Simulation summary

PBEsol run on rhombohedral Ni3Se2 (space group R32), -0.5% biaxial strain in the (0001) plane finished: unit cell dimension a = 5.912 Å, length of lattice vector c = 7.149 Å, volumetric mass density = 7.689 g cm⁻³, average nearest-neighbor distance ⟨d_NN⟩ = 2.328 Å, distance from selenium to the closest atom in its first coordination shell = 2.328 Å, first-shell Se bond distance (max.) = 2.366 Å [experiment: unstrained Ni3Se2 (R32): a = 6.028, c = 7.249 Å (single crystal, single-crystal X-ray diffraction); unstrained Ni3Se2 (rhombohedral, R32): density = 7.2 g/cm³ (pycnometer)]
PET-MAD-S 1.6 (machine-learned potential) run on HfZrO4 (space group P-4m2) finished: cell volume per atom = 11.2 Å^3/atom
PET-OMAD-S (machine-learned potential) run on Pb6S3SeTe2 (space group C2/m) finished: wavenumber of the lowest-lying optical phonon at the Brillouin zone centre (negative if imaginary) = 22.17 cm⁻¹
PBEsol run on MgZn4S3Se2 (space group R3m), -2.4% biaxial strain in the (0001) plane, other dimensions held finished: m_e* = 0.16 m_e
PBE run on Ni4GeSi3 (space group Pm), at 4 GPa finished: first-shell Si bond distance (max.) = 2.714 Å, relative volume change = -2.392 %
MACE-MPA-0 (machine-learned potential) run on CsInClBr (space group P4mm) (remark: without LO-TO splitting) finished: ω_max(Γ) = 111 cm⁻¹
PBE run on Hf2TiN3 (space group I4/mmm), +1.5% shear strain between [110] and [001] finished: density of states within about 0.2 eV of the Fermi energy = 0.340 states/eV per atom, E_strain = 1.013 meV per atom, shear component of the stress tensor = 1.905 GPa
PBE run on WVO4 (space group Cmmm), no spin finished: unit cell dimension a = 6.705 Å, unit cell dimension b = 6.860 Å, length of lattice vector c = 2.775 Å, volumetric mass density = 7.774 g cm⁻³, average nearest-neighbor distance ⟨d_NN⟩ = 1.957 Å
AM05 run on RbSbF6 (space group R-3) finished: m_e* = 1.04 m_e
CHGNet 0.3.0 (machine-learned potential) run on thortveitite-type Mg2As2O7 (space group C2/m), +0.8% uniaxial strain along [100] finished: cell volume per atom = 12.4 Å^3/atom [experiment: unstrained Mg2As2O7 (C2/m): volume = 11.77 Å³/atom (diffraction)]
r²SCAN run on MnAu2 (space group I4/mmm) finished: magnetic moment per atom = 1.40 μ_B/atom [experiment: saturation moment per atom = 1.13 μB (tetragonal, in a saturating field, field-induced ferromagnetic state, fields up to 300 kOe, pulsed-field magnetization)]
PW91 run on NbPtSe2Te2 (space group P2/m) (remark: doubtful: it includes the strain energy of another functional's geometry) finished: ΔH_f = -0.36 eV atom⁻¹